Simulation summary

* hexagonal ScAuGe [P63mc], +1% biaxial strain in the (0001) plane, other dimensions held: PET-OMAD-S (machine-learned potential) strain energy 3.469 meV/atom, avg. in-plane stress (+ = tension) 2.988 GPa
* wurtzite BP [P63mc], -3.6% biaxial strain in the (11-20) plane: PBEsol on HSE06 bands + spin-orbit coupling hole mobility μh at 300 K (averaged over directions) 4019 cm2/V·s, mean in-plane hole mobility at 300 K (plane of strain) 4312 cm2/V·s; vs lab value: unstrained BP (sphalerite, F-43m): hole mobility 70 cm²/(V s) (300 K, low-temperature form)
* cubic Zr3Si [Pm-3m]: revPBE calculated band gap 0.0 eV; vs lab value: Zr3Si (Ti3P type, P42/n): band gap 0 eV (a metal, no gap)
* rhombohedral ordered ZnS0.5Te0.5 [R3m], +2.25% biaxial strain in the (0001) plane: PBE strain energy 8.712 meV/atom, avg. in-plane stress (+ = tension) 2.369 GPa
* trigonal SrZn2Sb2 [P-3m1], +1.5% biaxial strain in the (0001) plane: PBE strain energy 3.357 meV/atom, avg. in-plane stress (+ = tension) 1.293 GPa
* face-centered tetragonal In, at 0.5 GPa: AM05 basal-plane resistivity scaling figure of merit (ρ0λ) 6.606 10⁻¹⁶ Ω m², bulk resistivity × MFP, c direction 7.438 10⁻¹⁶ Ω m²
* rhombohedral ordered In0.5Al0.5N [R3m], -1.5% biaxial strain in the (0001) plane: revPBE+D3(BJ) harmonic mean of the directional hole effective masses 0.393 m₀
* cubic PdAuCu6 [Fm-3m]: PBEsol ΔHf -0.1 eV/atom
* cubic LaB6 [Pm-3m]: r2SCAN lattice parameter along the a axis 4.153 angstrom, theoretical density 4.725 g cm⁻³, average nearest-neighbor distance 1.860 angstrom; vs lab value: a = 4.156 Å (cubic hexaboride, 300 K, neutron powder diffraction), density 4.6 g/cm³
* Pd, +1.5% biaxial strain in the (001) plane: r2SCAN basal-plane ρe-ph at 300 K 9.730 μΩ·cm, phonon contribution to the c-axis resistivity at 300 K 10.20 μΩ·cm, λ 0.415, 300 K electron mean free path 7.413 nm; vs lab value: unstrained Pd (Fm-3m): resistivity 10.8 μΩ cm (bulk value), resistivity 10.8 μΩ cm (293 K)
* L12 LuPt3 [Pm-3m]: r2SCAN atomic volume 17 Å^3/atom; vs lab value: volume 16.33 Å³/atom (diffraction)
* wurtzite BAs [P63mc]: mBJ harmonic mean of the directional hole effective masses 0.319 m₀